| Crystal | Space group | Case | Theory | Remark | Result | experiment |
|---|---|---|---|---|---|---|
| SnCuO2 | P4mm | 2D sheet, layer count 3 | PBE+D3 | doubtful | density of states within about 0.2 eV of the Fermi level 0.370 states/eV per atom | - |
| Al2NiCu5 | Pn-3m | - | DFT (PBE) | - | calculated band gap 0.00 eV | - |
| Cu3Au-type MnPt3 | - | (111) face, 11.3 Å thick | DFT (PBE) | - | mean distance to the nearest neighbour 2.745 Å; distance between the film's outermost nuclei 9.102 Å; shortest distance between two atoms 2.721 Å | - |
| CdAlInTe4 | I-4 | - | DFT (PBE) | - | formation energy -0.43 eV per atom | - |
| Y2ScInN4 | R3m | - | PET-MAD-S 1.6+D3(BJ) (machine-learned potential) | - | bulk modulus 169 GPa | - |
| Zn4S3Se | Pm | Ga substituting for Zn (site 3 of 4), 6.25% Ga | DFT (PBE) | - | lattice constant a 6.405 Å; lattice constant b 3.918 Å; lattice constant c 6.800 Å; mean distance from the doped site to its 4 nearest neighbours 2.521 Å; change in volume per atom 1.475 % | - |
| Zr3Mg | Pm-3m | - | DFT (PBEsol) | doubtful | mean Fermi velocity 2.313 10⁵ m/s | - |
| C11b CuHf2 | - | (110) face, 8.8 Å thick | DFT (LDA) | - | density of states within about 0.2 eV of the Fermi level 1.173 states/eV per atom | - |
| wurtzite gallium(III) nitride | P6_3mc | (10-10) face, 11.2 Å thick | HSE06@PBE | - | calculated band gap 2.62 eV | bulk GaN (wurtzite, P63mc): band gap 3.4 eV (optical) |
| beta-Y2Si2O7 | C2/m | - | HSE03 | - | calculated widest gap near the Fermi level 6.255 eV; calculated gap between filled and empty levels 6.255 eV | - |
| NiFe3B2 | Fmm2 | - | DFT (PBE) | doubtful: it includes the strain energy of another functional's geometry | formation energy -0.27 eV per atom | - |
| monoclinic hafnium dioxide | - | N substituting for O (3-fold site), 12.5% N-doped | mBJ | - | calculated gap between filled and empty levels 3.179 eV | - |